Simulation summary

Crystal & Space group & Case & Method & Remark & Result & experimental value \\
\hline
Al3 As6 Ga2 In1 & Pm & - & DFT (LDA) & doubtful: it includes the strain energy of another functional's geometry & formation energy per atom -0.4 eV per atom & - \\
La1 Li1 Ni1 & P-62m & - & DFT-PBE & - & average DOS within approximately ±0.2 eV of the Fermi level 0.627 states/eV per atom & - \\
ordered In$_{0.5}$Ga$_{0.5}$N & P4/mmm & - & DFT-PBEsol & - & V/N 11 Å3/atom & - \\
Li1 Pb1 Pd2 & Fm-3m & - & DFT-PBEsol & - & average DOS within approximately ±0.2 eV of the Fermi level 0.424 states/eV per atom; avg. Fermi velocity v$_F$ 7.928 10⁵ m/s; elastic constant C$_{11}$ 104.6 GPa; elastic constant C$_{12}$ 111.7 GPa; elastic constant C$_{44}$ 44.51 GPa & - \\
Bi4 Ca2 Mn1 Zr1 & P-4m2 & - & DFT-PBEsol & - & average DOS within approximately ±0.2 eV of the Fermi level 0.551 states/eV per atom; spin polarisation in the vicinity of the Fermi level -54.85 %; highest spin moment of any atom 3.455 Bohr magnetons & - \\
PtSSe & - & sheet, -0.8% biaxial strain in its plane & rev-vdW-DF2 & doubtful & CBM depth below vacuum 4.2 eV & - \\
Co1 Ni1 Si2 & Pmc2$_1$ & +3% equibiaxial strain in (010) & GFN1-xTB (tight binding) & - & V/N 13 Å3/atom & - \\
Nb1 Te4 W1 & - & nanosheet & DFT-PBEsol & - & average DOS within approximately ±0.2 eV of the Fermi level 0.661 states/eV per atom & - \\
Co1 Pd1 Pt1 Zn1 & Pmm2 & +1% equibiaxial strain in (100) & DFT-PBEsol & - & net spin moment 0.6 Bohr magnetons per atom & - \\
Ge1 Si5 & P2/m & pressurized to 1 GPa & GFN1-xTB (tight binding) & - & V/N 22 Å3/atom & - \\
LiMgPtSn & F-43m & - & WC & - & average DOS within approximately ±0.2 eV of the Fermi level 0.272 states/eV per atom & - \\
Ag3Cd & P63/mmc & -1.5% uniaxial strain along [0001] & DFT-PBEsol & - & calculated E$_{gap}$ 0.0 eV & - \\
Bi1 O6 Pb2 Ta1 & R-3 & ε = +2% along [11-20], all other strain components zero & HSE06@PBE & - & calculated E$_{gap}$ 2.9 eV & - \\
Se5 Sn1 Te3 W3 & Pm & under uniaxial strain of -4.5% in the [010] direction & PBE+D3(BJ) & - & average DOS within approximately ±0.4 eV of the Fermi level 0.262 states/eV per atom; energy difference ΔE with respect to the unstrained lattice 20.78 meV per atom; uniaxial stress (+ tensile, − compressive) -6.491 GPa & - \\
Ag1 In1 O8 W2 & P2/c & -2.4% equibiaxial strain in (001) & MACE-MPA-0 (machine-learned potential) & - & energy difference ΔE with respect to the unstrained lattice 6.706 meV per atom; avg. in-plane stress (+ = tension) -3.521 GPa & - \\
ScGaO3 & P63/mmc & - & DFT-PBEsol & - & V/N 11 Å3/atom & - \\
monoclinic AlNbO$_4$ & - & under uniaxial strain of +0.5% in the [001] direction & DFT-PBE & doubtful & hole conductivity effective mass (directional harmonic mean) 2.931 m_e & - \\
Zn1 Zr2 & I4/mmm & - & DFT-r2SCAN & - & average DOS within approximately ±0.2 eV of the Fermi level 0.922 states/eV per atom; avg. Fermi velocity v$_F$ 3.387 10⁵ m/s & - \\
Ag2In4Sn & I4mm & +0.8% biaxial strain in the (100) plane & DFT-r2SCAN & - & calculated E$_{gap}$ 0.0 eV & - \\
Te1 Zr1 & F-43m & - & optB86b-vdW & - & formation energy per atom 0.0 eV per atom & - \\
S4 Ti1 Tl2 Zn1 & C2/m & [100]–[010] shear strain: +4.5% & GLLB-SC & - & calculated E$_{gap}$ 1.0 eV & - \\
ordered KTa$_{0.5}$Nb$_{0.5}$O$_3$ & P4mm & under uniaxial strain of -1.5% in the [100] direction & PET-MAD-S 1.6 (machine-learned potential) & - & energy difference ΔE with respect to the unstrained lattice 2.719 meV per atom; uniaxial stress (+ tensile, − compressive) -4.502 GPa & - \\
Mo1 O5 W1 & C2/m & C2/m chemical order, 86% hetero-pairs & DFT-HSE06 & - & calculated E$_{gap}$ 0.0 eV & - \\
Ba1 O6 Pb1 Sn2 & Amm2 & - & MACE-MPA-0+D3(BJ) (machine-learned potential) & - & lowest q = 0 optical phonon frequency ν$_{opt}$ (minus sign if imaginary) -39.69 cm-1 & - \\
ordered Ge$_{0.5}$Si$_{0.5}$C & P3m1 & P3m1 chemical order, 12% hetero-pairs & DFT-PBEsol & - & energy relative to the P3m1 ordering with 25% unlike pairs 0.732 meV per atom & - \\
K2V2Sb2O7 & P-3m1 & - & PBE+U & - & highest spin moment of any atom 1.830 Bohr magnetons & - \\
Mg & R-3m & - & DFT-PBEsol & - & elastic constant C$_{33}$ 67.64 GPa; elastic constant C$_{44}$ 18.28 GPa; VRH Poisson's ratio 0.277; polycrystalline longitudinal elastic wave velocity v$_l$ 5.985 km/s; shear sound speed (polycrystalline) 3.323 km/s; elastic-constant Debye temperature T$_D$ 390.2 K & Mg (P63/mmc): Poisson's ratio = 0.29 (>99% pure), transverse speed of sound = 3.05 km/s (polycrystal, 295 K), Debye temperature = 396 K (calorimetric, low-temperature specific heat); Mg (phase not stated): longitudinal speed of sound = 5.77 km/s (polycrystal, drawn and annealed) \\
ordered K$_{1.5}$Na$_{0.5}$CrO$_4$ & P-3m1 & under uniaxial strain of -1% in the [0001] direction & DFT-PBE & - & lowest q = 0 optical phonon frequency ν$_{opt}$ (minus sign if imaginary) 30.38 cm-1; one-third of the trace of the high-frequency dielectric tensor 2.733; orientationally averaged refractive index in the long-wavelength limit 1.653; birefringence (n$_e$ − n$_o$) 0.014 & unstrained K1.5Na0.5CrO4 (P-3m1): refractive index = 1.728 (at 589 nm, middle principal value) \\
β-quartz GeO$_2$ & - & - & PBEsol+D3 & doubtful: it includes the strain energy of another functional's geometry & formation energy per atom -1.4 eV per atom & GeO2 (phase not stated): formation enthalpy = -1.917 eV/atom (298 K) \\
Ti2S3Se & P3m1 & - & optB88-vdW & - & average DOS within approximately ±0.2 eV of the Fermi level 0.173 states/eV per atom & - \\
C1 Cd2 K4 S2 & P4/mmm & pressurized to 2 GPa & DFT-PBE & - & volume change -8.725 % & - \\
CdMnSe2 & Cm & +0.8% biaxial strain in the (010) plane & DFT (LDA) & - & net spin moment 0.0 Bohr magnetons per atom & - \\